Fe2V4O13 (P21/c): theory against experiment

### Volume
| source | value | notes |
|---|---|---|
| experiment | 14.63 Å³/atom | 153 K, diffraction |
| experiment | 14.66 Å³/atom | diffraction |
| r2SCAN+U | 14.78 Å³/atom | calculated |